With rVV10, we obtain for a sheet of α-GeSe in Pnma (4 layers) a mean distance to the nearest neighbour of 2.606 Å, a height between the outermost atoms of 19.54 Å and a mean spacing of the layers of 5.628 Å. With revTPSS, we obtain for lanthanum substituting for barium in AlBaSi in P-6m2, No. 187 (on 1 of 8 sublattice sites) (remark: doubtful: it includes the strain energy of another functional's geometry) a substitution energy of -0.46 eV. With PET-OMat-S (machine-learned potential), we obtain for a neutral antimony vacancy (site 6 of 6) in Sb₆SeTe₈ in P1, No. 1 (30 atoms per supercell, pure elements as reference) a formation energy of 1.69 eV. With HSEsol, we obtain for a (110) slab of beta-Li₃Sb (13.9 Å thick film) a calculated smallest direct gap of 1.638 eV. In the lab, Li3Sb (Fm-3m) shows a smallest direct gap of 3.1 eV (film, optical). With GGA-PBE, we obtain for ordered CdTe₀.₅Se₀.₅ in P-4m2, No. 115 a density of 5.445 g/cm³, a mean distance to the nearest neighbour of 2.745 Å, a mean distance from Te to its 4 nearest neighbours of 2.839 Å and a mean distance from Se to its 4 nearest neighbours of 2.713 Å. Calculations on a (11-20) slab of AlScO₃ in R3c, No. 161 (5.1 Å thick film) with GGA-PBE yield a surface energy of 1.36 J/m2. Calculations on a neutral carbon vacancy (next to 1 Si) in GeSi₃C₃Sn in P3m1, No. 156 (32 atoms per supercell, pure elements as reference) with GGA-PBE yield a formation energy of -1.18 eV. With GGA-PBEsol, we obtain for a (001) slab of Mo₂TiSi₆ in C222, No. 21 (6.5 Å thick film) a work function of 4.33 eV. Calculations on Mo₂W₂Nb in Fmmm, No. 69 with MACE-MPA-0 (machine-learned potential) yield a formation energy of -0.06 eV/atom. With vdW-DF2, we obtain for zinc substituting for aluminum in AlTa₃C₂ in P6₃/mmc, No. 194 (25% Zn doping) a density of states within about 0.4 eV of the Fermi level of 0.289 states/eV per atom. With MACE-MPA-0 (machine-learned potential), we obtain for a neutral S vacancy (site 1 of 3) in Zn4S3Se in P3m1 (32-atom cell, from the pure elements) a formation energy of 3.93 eV. Calculations on neutral copper at an interstitial site in ordered Ge₀.₃₇₅Si₀.₆₂₅ in Amm2, No. 38 (Ge-rich limit, 32-atom supercell under +1% (100) biaxial strain ({110} of the parent cubic lattice)) with r²SCAN (remark: doubtful: it includes the strain energy of another functional's geometry) yield a formation energy of 1.74 eV. With GGA-PBE, we obtain for the (110) surface of Pt2Mo-type MoNi2 in Immm (6.3 Å film) a density of states within about 0.2 eV of the Fermi level of 0.868 states/eV per atom. Calculations on a neutral Ga-on-Al antisite in Ga2Al2P3As in Pmm2 (32-atom cell, from the pure elements) with MACE-MPA-0 (machine-learned potential) yield a formation energy of 0.36 eV. With revPBE, we obtain for ordered Mg₀.₅Zn₀.₅Te in P-4m2, No. 115 (remark: doubtful: it includes the strain energy of another functional's geometry) an energy of mixing from MgTe and ZnTe in the F-43m structure of 23.25 meV/atom. With r²SCAN+D3(BJ), we obtain for antimony substituting for tin in romarchite (SnO) (on 1 of 16 sublattice sites) a substitution energy of 1.20 eV.